First-principles data

Calculations on ordered In0.2Al0.8As0.8Sb0.2 (Imm2) with PBEsol yield a hole mass (harmonic mean over directions) of 0.184 m_e, a shear modulus (Hill average) of 33.89 GPa, a Young's modulus (Hill average) of 86.51 GPa, a Poisson's ratio (Hill average) of 0.276 and a Vickers hardness (empirical estimate) of 5.117 GPa. With optB86b-vdW, we obtain for zinc metavanadate (C2) (+0.75% biaxial strain parallel to (100)) a theoretical band gap of 2.52 eV. In experiments on unstrained ZnV2O6 (C2/m), the band gap is 2.09 eV (powder, diffuse reflectance). Calculations on Mg2AsH (R-3m) with PET-OMat-S (machine-learned potential) (remark: without LO-TO splitting) yield a highest zone-center phonon of 685 cm⁻¹. With LAK, we obtain for SnVTa (Imma) a formation energy of 0.17 eV per atom. Calculations on indium sulfide (Imm2) (+1% [100] uniaxial strain) with PBEsol (remark: without LO-TO splitting) yield a highest zone-center phonon of 348 cm⁻¹. When unstrained In2S3 (beta, I41/amd) is measured, the highest zone-centre phonon is 368 cm⁻¹ (300 K, Raman). With rVV10, we obtain for AsSeBr (P2_1/m) a hole mass (harmonic mean over directions) of 1.014 m_e, a shear modulus (Hill average) of 12.26 GPa, a Young's modulus (Hill average) of 31.84 GPa and a Poisson's ratio (Hill average) of 0.298. Calculations on W2NiCoP4 (P-3m1) with SevenNet-l3i5 (machine-learned potential) yield a lowest optical phonon at the zone centre (negative if imaginary) of 84.76 cm⁻¹. Calculations on tetragonal zinc fluoride with WC yield a theoretical band gap of 3.48 eV. As measured, it has a band gap of 7.0 eV. Calculations on AcCuOTe (P4/nmm) (+2% biaxial strain in the (001) plane, other dimensions held) with TM yield an energy relative to the unstrained cell of 8.779 meV/atom and a mean in-plane stress, positive in tension of 3.377 GPa. Calculations on SnHfSe4 (C2/m) with rVV10 yield a theoretical band gap of 0.28 eV. Calculations on Be2HgSSe2 (P3m1) with r²SCAN yield a volume of 19.7 Å³ per atom. With PET-OMat-S (machine-learned potential), we obtain for BiCo4In4Sb3 (P-43m) (under uniaxial strain of +2% in the [110] direction, other dimensions fixed) a lowest optical phonon at the zone centre (negative if imaginary) of 53.92 cm⁻¹. Calculations on CSi4 (C2/m) with r²SCAN yield a density of states within about 0.2 eV of the Fermi level of 0.059 states/eV per atom, a shear modulus (Hill average) of 90.02 GPa, a Young's modulus (Hill average) of 216.6 GPa, a Poisson's ratio (Hill average) of 0.203, a Vickers hardness (empirical estimate) of 13.59 GPa and a longitudinal speed of sound in a polycrystal of 9.577 km/s. With r²SCAN, we obtain for RhTi2 (I4/mmm) (-3.6% biaxial strain parallel to (001)) a theoretical band gap of 0.00 eV. Experimentally, unstrained RhTi2 (phase not stated) has a band gap of 0 eV (a metal, no gap). Calculations on Cd2HgSSe2 (P3m1) with MS-B86bl yield a formation energy of -0.43 eV per atom. With PBEsol, we obtain for Ag4C2SO5 (Pm) an electron effective mass of 1.00 electron masses. Calculations on SnInPt10 (C2/m) with HSE06 yield a formation energy of -0.33 eV per atom. With SevenNet-l3i5 (machine-learned potential), we obtain for NiCu4 (C2/m) a formation energy of 0.01 eV per atom. Calculations on RbPbTlBr6 (P312) (-0.75% biaxial strain in the (11-20) plane) with r²SCAN yield a strain normal to the (11-20) plane of 0.861 %. Calculations on SnCoLa3 (Pm-3m) (+1.6% biaxial strain parallel to (111)) with SevenNet-l3i5 (machine-learned potential) (remark: without LO-TO splitting) yield a highest zone-center phonon of 149 cm⁻¹. Calculations on ordered Mg0.4Cd0.6Se (I-4m2) with r²SCAN yield a static dielectric constant of 8.5. With r2SCAN+rVV10, we obtain for AuNiCa2N (P4/mmm) a volume of 17.6 Å³ per atom. With LDA, we obtain for Mo2ZrSe8 (C2/m) (remark: doubtful: it includes the strain energy of another functional's geometry) a formation energy of -0.33 eV per atom. Calculations on Co2LuLaSi2 (Imma) with r²SCAN yield a volume of 18.5 Å³ per atom.